CoNiGeSi [P4mm]
functional: RPBE
average Fermi velocity: 3.411 10⁵ m/s

CaGeP2 [P3m1]
functional: DFT-PBEsol
average Fermi velocity: 1.953 10⁵ m/s

hcp Pd [P63/mmc]
functional: DFT-r2SCAN
average Fermi velocity: 2.584 10⁵ m/s

1T-PtSe2 [P-3m1]
functional: DFT (LDA)
remark: doubtful
average Fermi velocity: 4.786 10⁵ m/s

L12-ordered Cu3Ag, (001)-plane biaxial strain: +1%
functional: DFT (LDA)
remark: doubtful
average Fermi velocity: 8.522 10⁵ m/s

ordered HgS0.5Se0.5 [Amm2], constrained to the Pb2SSe lattice
functional: DFT (LDA)
average Fermi velocity: 2.894 10⁵ m/s

InBC [P-6m2]
functional: AM05
average Fermi velocity: 6.905 10⁵ m/s

α-MnTe [P63/mmc], -4.5% uniaxial strain along [0001], other dimensions held
functional: DFT (LDA)
average Fermi velocity: 3.037 10⁵ m/s
maximum spin magnetic moment on a single atom: 3.611 Bohr magnetons
lab value: unstrained MnTe (hexagonal NiAs type, P63/mmc): ordered moment 4.8 μB (for Mn, neutron diffraction)